DFT results

1. LaPtAs (space group I4₁md): DFT (r2SCAN) lattice parameter along the a axis 4.242 Å, lattice constant c 15.16 Å, calculated density 9.953 g/cc, average nearest-neighbor distance ⟨d_NN⟩ 2.734 Å
2. Sc₆RuSe₂ (space group P6̄2m): DFT (r2SCAN) lattice parameter along the a axis 7.448 Å, lattice constant c 3.768 Å, calculated density 4.851 g/cc, average nearest-neighbor distance ⟨d_NN⟩ 2.792 Å, distance from ruthenium to the closest atom in its first coordination shell 2.635 Å, maximum distance from Ru to its first-shell neighbors 2.635 Å
3. C₈H₉NOSe (space group P1̄), at 1.5 GPa: rVV10 lattice parameter along the a axis 5.552 Å, lattice parameter b 8.084 Å, lattice constant c 9.191 Å, calculated density 1.930 g/cc, average nearest-neighbor distance ⟨d_NN⟩ 1.163 Å, average distance from the Se site to the atoms in its nearest-neighbour shell 1.856 Å
4. MoIr₃ (space group P6₃/mmc), +3% uniaxial strain along [1-100]: DFT (r2SCAN) lattice parameter along the a axis 5.628 Å, lattice constant c 4.362 Å, calculated density 19.01 g/cc, average nearest-neighbor distance ⟨d_NN⟩ 2.705 Å, distance from iridium to the closest atom in its first coordination shell 2.705 Å, maximum distance from Ir to its first-shell neighbors 2.818 Å; vs experiment: unstrained MoIr3 (MgCd3 type, P63/mmc): a = 5.487, c = 4.385 Å
5. Sc4Sn3Ge (space group Pmm2): DFT (r2SCAN) lattice parameter along the a axis 4.050 Å, lattice parameter b 4.195 Å, lattice constant c 10.67 Å, calculated density 5.576 g/cc, average nearest-neighbor distance ⟨d_NN⟩ 2.874 Å, distance from tin to the closest atom in its first coordination shell 2.854 Å
6. CO (space group Pnma), at 0.5 GPa: HSE06+D3 lattice parameter along the a axis 7.387 Å, lattice parameter b 5.591 Å, lattice constant c 3.825 Å, calculated density 1.177 g/cc, average nearest-neighbor distance ⟨d_NN⟩ 1.131 Å, distance from oxygen to the closest atom in its first coordination shell 1.131 Å; vs experiment: CO (solid) at ambient pressure: density 0.929 g/cm³
7. TiNiZn₅ (space group P4/mmm), +2.4% biaxial strain in the (001) plane: DFT (r2SCAN) lattice parameter along the a axis 4.180 Å, lattice constant c 5.899 Å, calculated density 6.985 g/cc, average nearest-neighbor distance ⟨d_NN⟩ 2.512 Å, distance from zinc to the closest atom in its first coordination shell 2.443 Å, maximum distance from Zn to its first-shell neighbors 2.955 Å
8. BaCuSb (space group P6₃/mmc): DFT-PBEsol lattice parameter along the a axis 4.545 Å, calculated density 6.364 g/cc, average nearest-neighbor distance ⟨d_NN⟩ 2.924 Å, distance from antimony to the closest atom in its first coordination shell 2.624 Å, maximum distance from Sb to its first-shell neighbors 2.624 Å; vs experiment: a = 4.614, c = 9.412 Å (BeZrSi type)
9. ordered MgTe₀.₃₇₅Se₀.₆₂₅ (space group Cm): rVV10 (remark: doubtful) lattice parameter along the a axis 14.21 Å, lattice constant c 8.842 Å, β angle of the conventional unit cell 123.6 deg
10. Ga₅N₃P₂ (space group R3m), -1.5% biaxial strain in the (0001) plane: DFT (r2SCAN) lattice parameter along the a axis 3.397 Å, lattice constant c 43.04 Å, calculated density 5.241 g/cc, average nearest-neighbor distance ⟨d_NN⟩ 2.042 Å, distance from gallium to the closest atom in its first coordination shell 1.947 Å, maximum distance from Ga to its first-shell neighbors 2.302 Å
11. Pb₂Sn₂STe₃ (space group P4mm): DFT (r2SCAN) lattice parameter along the a axis 4.503 Å, lattice constant c 12.81 Å, calculated density 6.819 g/cc, average nearest-neighbor distance ⟨d_NN⟩ 2.979 Å
12. HgBrI (space group Cmc2₁), at 2 GPa: HSE06+D3 lattice parameter along the a axis 4.344 Å, lattice parameter b 7.176 Å, lattice constant c 12.65 Å, calculated density 6.862 g/cc, distance from iodine to the closest atom in its first coordination shell 2.643 Å, maximum distance from I to its first-shell neighbors 2.643 Å
13. Mg₆Zn₃HgS₂Te₈ (space group Cm), +1% biaxial strain in the (100) plane: hybrid DFT (HSE06) lattice parameter along the a axis 35.95 Å, lattice parameter b 4.447 Å, lattice constant c 7.703 Å, calculated density 4.399 g/cc, average nearest-neighbor distance ⟨d_NN⟩ 2.653 Å, distance from magnesium to the closest atom in its first coordination shell 2.433 Å
14. Li2CaAg2As2 (space group R-3m): DFT (r2SCAN) lattice parameter along the a axis 4.445 Å, lattice constant c 23.07 Å, calculated density 5.293 g/cc, average nearest-neighbor distance ⟨d_NN⟩ 2.688 Å, distance from silver to the closest atom in its first coordination shell 2.599 Å, maximum distance from Ag to its first-shell neighbors 2.736 Å
15. Nb₂TiN₃ (space group Immm), +3% biaxial strain in the (100) plane: DFT (r2SCAN) lattice parameter along the a axis 2.984 Å, lattice parameter b 4.478 Å, lattice constant c 9.612 Å, calculated density 7.128 g/cc, average nearest-neighbor distance ⟨d_NN⟩ 2.166 Å, distance from niobium to the closest atom in its first coordination shell 2.227 Å
16. Rh₅PtNi₄ (space group P3m1): DFT-PBEsol lattice parameter along the a axis 2.644 Å, lattice constant c 20.95 Å, calculated density 12.36 g/cc, average nearest-neighbor distance ⟨d_NN⟩ 2.523 Å, distance from platinum to the closest atom in its first coordination shell 2.644 Å, maximum distance from Pt to its first-shell neighbors 2.775 Å
17. Hf3NbCN2 (space group Imm2), +1% uniaxial strain along [001]: DFT (r2SCAN) lattice parameter along the a axis 4.428 Å, lattice parameter b 4.540 Å, lattice constant c 9.195 Å, calculated density 12.01 g/cc, average nearest-neighbor distance ⟨d_NN⟩ 2.206 Å, distance from carbon to the closest atom in its first coordination shell 2.220 Å
18. SeO2 (space group P21): r2SCAN+D3(BJ) (remark: doubtful) lattice parameter along the a axis 3.889 Å, lattice parameter b 4.503 Å, lattice constant c 5.247 Å
19. YHf2Al4 (space group I4/mmm), +1.6% biaxial strain in the (001) plane: DFT (r2SCAN) lattice parameter along the a axis 7.101 Å, lattice constant c 5.687 Å, calculated density 6.413 g/cc, average nearest-neighbor distance ⟨d_NN⟩ 2.823 Å, distance from yttrium to the closest atom in its first coordination shell 3.078 Å, maximum distance from Y to its first-shell neighbors 3.078 Å
20. chalcopyrite CuAlSe₂: hybrid DFT (HSE06) lattice parameter along the a axis 5.630 Å, lattice constant c 11.03 Å, calculated density 4.718 g/cc, average nearest-neighbor distance ⟨d_NN⟩ 2.410 Å, distance from copper to the closest atom in its first coordination shell 2.445 Å, maximum distance from Cu to its first-shell neighbors 2.445 Å; vs experiment: a = 5.617, c = 10.92 Å (chalcopyrite, 298 K), density 4.7 g/cm³ (chalcopyrite)
21. Fe₂OTeCl₂ (space group Pmmn), at 1 GPa: r2SCAN+rVV10 lattice parameter along the a axis 3.355 Å, lattice parameter b 4.805 Å, lattice constant c 14.03 Å, calculated density 4.792 g/cc, average nearest-neighbor distance ⟨d_NN⟩ 2.295 Å, average Fe-site bond length (2 nearest neighbors) 2.091 Å
22. Ga₇AlTe₂Se₆ (space group P3m1), +1% uniaxial strain along [1-100]: r2SCAN+D3(BJ) lattice parameter along the a axis 3.863 Å, lattice constant c 32.47 Å, calculated density 4.954 g/cc, average nearest-neighbor distance ⟨d_NN⟩ 2.475 Å, distance from tellurium to the closest atom in its first coordination shell 2.603 Å, maximum distance from Te to its first-shell neighbors 2.608 Å
23. Ti₃Pd₂PtIn₃ (space group P6̄2m): DFT (r2SCAN) lattice parameter along the a axis 7.632 Å, lattice constant c 3.137 Å, calculated density 9.401 g/cc, average nearest-neighbor distance ⟨d_NN⟩ 2.765 Å, distance from palladium to the closest atom in its first coordination shell 2.712 Å, maximum distance from Pd to its first-shell neighbors 3.137 Å
24. RbKH2S2O6 (space group P1), -1.5% uniaxial strain along [001]: hybrid DFT (HSE06) lattice parameter along the a axis 5.025 Å, lattice parameter b 5.865 Å, lattice constant c 6.608 Å, calculated density 2.663 g/cc, average nearest-neighbor distance ⟨d_NN⟩ 1.544 Å, distance from sulfur to the closest atom in its first coordination shell 1.479 Å
25. Co₂PtCu₈ (space group C2/m): DFT (r2SCAN) lattice parameter along the a axis 13.11 Å, lattice parameter b 3.709 Å, lattice constant c 5.522 Å, calculated density 10.41 g/cc, average nearest-neighbor distance ⟨d_NN⟩ 2.486 Å, β angle of the conventional unit cell 102.5 deg
26. ordered Sn₀.₄Ge₀.₃Si₀.₃ (space group Imm2), -3% biaxial strain in the (001) plane: DFT (r2SCAN) lattice parameter along the a axis 4.071 Å, lattice parameter b 4.092 Å, lattice constant c 30.64 Å, calculated density 5.055 g/cc, average nearest-neighbor distance ⟨d_NN⟩ 2.515 Å, distance from silicon to the closest atom in its first coordination shell 2.405 Å
27. InGaAlSb3 (space group P1), P1 order: DFT-PBEsol (remark: doubtful: the cells may differ in a second way, such as a distortion that only some of them made, so their differences needn't come from the stated change) lattice parameter along the a axis 7.679 Å, lattice parameter b 7.966 Å
28. Lu₂ZnSi₂ (space group Immm): DFT (r2SCAN) lattice parameter along the a axis 3.988 Å, lattice parameter b 5.564 Å, lattice constant c 8.456 Å, calculated density 8.345 g/cc, average nearest-neighbor distance ⟨d_NN⟩ 2.624 Å
29. C₁₀H₁₀Cl₄N₂Zn (space group P2₁/c): r2SCAN+D3(BJ) lattice parameter along the a axis 7.684 Å, lattice parameter b 19.63 Å, lattice constant c 9.269 Å, calculated density 1.842 g/cc, average nearest-neighbor distance ⟨d_NN⟩ 1.310 Å, β angle of the conventional unit cell 109.6 deg; vs experiment: a = 7.651, b = 19.765, c = 9.501 Å (single crystal, 173 K, single-crystal X-ray diffraction, on the paper's own axes)
30. Ta₅AgIn₄ (space group P4/mmm), at 16 GPa: DFT (r2SCAN) lattice parameter along the a axis 2.845 Å, lattice constant c 21.48 Å, calculated density 14.06 g/cc, average nearest-neighbor distance ⟨d_NN⟩ 2.845 Å, distance from silver to the closest atom in its first coordination shell 2.845 Å, maximum distance from Ag to its first-shell neighbors 2.851 Å
31. Sn6H18F2N2Pd (space group C2/m): r2SCAN+rVV10 lattice parameter along the a axis 10.91 Å, lattice parameter b 9.086 Å, lattice constant c 10.00 Å, calculated density 3.399 g/cc, average nearest-neighbor distance ⟨d_NN⟩ 1.593 Å, β angle of the conventional unit cell 117.2 deg
32. Rb₂TeCl₄Br₂ (space group I4/mmm): hybrid DFT (HSE06) lattice parameter along the a axis 7.510 Å, lattice constant c 10.66 Å, calculated density 3.314 g/cc, average nearest-neighbor distance ⟨d_NN⟩ 2.841 Å, distance from tellurium to the closest atom in its first coordination shell 2.533 Å, maximum distance from Te to its first-shell neighbors 2.697 Å